Simulation summary

Task: estimate the DD-RSH-CAM result for dithallium tritelluride (space group Cc) (structure relaxed with r2SCAN+rVV10) (remark: without spin–orbit coupling, which may invert its bands).
Answer: theoretical band gap 0.63 eV
In experiments on Tl2Te3 (C2/c), the band gap is 0.68 eV.